First-principles data

| Formula | Space group | Functional | Remark | Result | experiment |
|---|---|---|---|---|---|
| Li3 Mn2 Nb1 O6 | #12 | r2SCAN+U | - | volume per atom 10.1 Å³ per atom | - |
| dithionitronium hexafluoroarsenate | #12 | HSE06 | - | calculated bandgap energy 2.90 eV | - |
| S8O | P-1 | r2SCAN+D4 | - | volume per atom 24.2 Å³ per atom | S8O (Pca21): volume = 23.66 Å³/atom (diffraction) |
| Dy1 Mg7 | #59 | PBE | - | formation enthalpy -0.04 eV/atom | - |
| Cr2O3F | Pmc21 | r2SCAN+U | - | magnetic moment per atom 0.83 μ_B/atom | - |
| B6 Be1 Ta2 | #183 | r2SCAN | - | volume per atom 8.8 Å³ per atom | - |
| H6 Rb2 Sn1 | #225 | r2SCAN | - | calculated density 3.15 g/cc; energy above the convex hull of competing phases 79 meV per atom; atomization energy per atom 2.15 eV/atom | - |
| Au3PSe | R3m | HSE06 | - | calculated bandgap energy 0.00 eV | - |
| Ge2 La1 Ni2 | #139 | r2SCAN | - | volume per atom 17.3 Å³ per atom | - |
| PaN2 | P1 | r2SCAN | - | calculated density 10.72 g/cc; atomization energy per atom 6.95 eV/atom | - |
| Pd1 Tb2 Tl1 | #225 | PBE | 4f moments left out | magnetic moment per atom 0.00 μ_B/atom | - |
| F6 Mn1 Np1 | #87 | r2SCAN+U | - | volume per atom 19.2 Å³ per atom | - |